## COTe (space group No. 160), pressure: 2 GPa
rVV10 results
CBM effective mass: 0.78 m_0

## manganese aluminum (space group No. 74), ferromagnetic order
DFT-PBEsol results
ΔHf: -0.2 eV/atom
measured: MnAl (phase not stated): formation enthalpy = -43.4 kJ/mol

## CoNi₇B₄ (space group No. 38), -1% axial strain in the [001] direction
DFT-PBEsol results
density of electronic states g(E) within roughly 0.4 eV on either side of the Fermi level: 0.700 states/eV per atom
degree of spin polarisation around EF: -7.16 %
largest on-site spin moment: 0.503 μ_B
E_strain: 0.986 meV/atom
uniaxial stress σ (positive in tension): -3.857 GPa

## K₃Rb₃H₄Br₂ (space group No. 5)
DFT-PBEsol results
CBM effective mass: 0.62 m_0

## Ga₂Al₅Bi₇ (space group No. 160), fixed Ga₂Al₅Sb₇ cell
DFT-r2SCAN results
calculated electronic band gap: 0.0 eV

## cadmium tin phosphide (space group No. 115)
PBEsol0 results
calculated electronic band gap: 1.2 eV
measured: CdSnP2 (chalcopyrite, I-42d): band gap = 1.17 eV (direct, lowest interband transition A)

## Cd₃Hg₂ZnS₆ (space group No. 156)
DFT-r2SCAN results
compression modulus: 61 GPa

## FeSi2 (space group Cmce), -1% biaxial strain in the (010) plane
DSH results
calculated lowest direct band-gap energy E_dir: 1.589 eV
measured: unstrained FeSi2 (β, Cmce): smallest direct gap = 0.87 eV (298 K, optical measurements)

## gallium(III) selenide (space group No. 169)
DFT-PBEsol results
V/N: 25 Å3/atom
measured: Ga2Se3 (Cc): volume = 24.56 Å³/atom (diffraction)

## MgCuO2 (space group I4mm)
RPA@r2SCAN results
remark: doubtful: it includes the strain energy of another functional's geometry
ΔHf: -1.5 eV/atom

## cubic BaTiO3 (space group Pm-3m)
WC results
compression modulus: 174 GPa
measured: bulk modulus = 200 GPa (cubic perovskite)

## MnGa2Se4 (space group I-4), spins up-down-up-down
DFT-PBEsol results
largest on-site spin moment: 4.150 μ_B
energy relative to the solution from a ferromagnetic initial guess: -12.87 meV per Mn atom
measured: MnGa2Se4 (I-4): ordered moment = 4.8 μB (for Mn, neutron powder diffraction at 4.2 and 3 K)